First-principles data

Compound & Symmetry & Case & Functional & Cell volume per atom [A^3/atom] & measured \\
\hline
EuOCl & R-3m, no. 166 & - & GGA-PBEsol & 20.6 & EuOCl (P4/nmm): volume = 17.54 Å³/atom (diffraction) \\
CsKNa₂Te₂ & P4mm, no. 99 & -1.2% biaxial strain in the (110) plane & GGA-PBEsol & 36.4 & - \\